{"formula": "Ge4Si3C(11-20) slab", "sg": "P3m1", "case": "9.5 Å film", "xc": "PW91", "EA [eV]": 4.44}
{"formula": "Na2AgIn3S6", "sg": "C2/m", "case": "Sb substituting for S (site 2 of 2), 1 in 18", "xc": "RPBE", "calculated widest band gap in the vicinity of the Fermi level [eV]": 0.560, "calculated electronic gap between occupied and empty levels [eV]": 0.000}
{"formula": "2H-TaS2", "sg": "P63/mmc", "case": "sheet, 1 layer", "xc": "PBE+D3(BJ)", "enthalpy of formation [eV per atom]": -1.06}
{"formula": "Mn3Ge", "sg": "Pm-3m", "xc": "DFT (PBE)", "remark": "doubtful: it includes the strain energy of another functional's geometry", "enthalpy of formation [eV per atom]": -0.04}
{"formula": "titanium monosilicide(010) slab", "sg": "Cmmm", "case": "4.2 Å film", "xc": "DFT (r2SCAN)", "E_vac − EF [eV]": 3.58}
{"formula": "Li7Sn2", "sg": "Cmmm", "xc": "DFT (PBEsol)", "length of lattice vector a [Å]": 9.727, "b [Å]": 13.69, "unit-cell parameter c [Å]": 4.661, "density [g/cm³]": 3.061, "mean NN distance [Å]": 2.720, "shortest interatomic distance [Å]": 2.660, "experiment": "a = 9.8, b = 13.8, c = 4.75 Å (diffraction, on the paper's own axes), density = 2.99 g/cm³ (orthorhombic, directly measured density)"}
{"formula": "anatase (titanium(IV) oxide)", "case": "(110) facet, 6.6 Å film", "xc": "DFT (LDA)", "calculated E_gap [eV]": 2.15, "experiment": "bulk TiO2 (anatase, I41/amd): band gap = 3.3 eV"}
{"formula": "lithium aluminum tetrafluoride(110) slab", "sg": "P-43m", "case": "5.9 Å film", "xc": "HSE06@PBE", "calculated E_gap [eV]": 9.10}
{"formula": "Sb2AsS2(110) slab", "sg": "C2/m", "case": "3.7 Å film", "xc": "revPBE+D3(BJ)", "EA [eV]": 4.85}
{"formula": "elemental rhodium", "case": "thin (111)-oriented layer, about 11 Å thick", "xc": "DFT (PBEsol)", "density of electronic states g(E) within roughly 0.2 eV on either side of the Fermi level [states/eV per atom]": 1.532}
{"formula": "CsSrBrCl2", "sg": "P4mm", "xc": "PBEsol+SOC", "remark": "doubtful: it includes the strain energy of another functional's geometry", "enthalpy of formation [eV per atom]": -2.26}
{"formula": "MgZnAl4O8", "sg": "F-43m", "xc": "DFT (PBEsol)", "enthalpy of formation [eV per atom]": -2.92}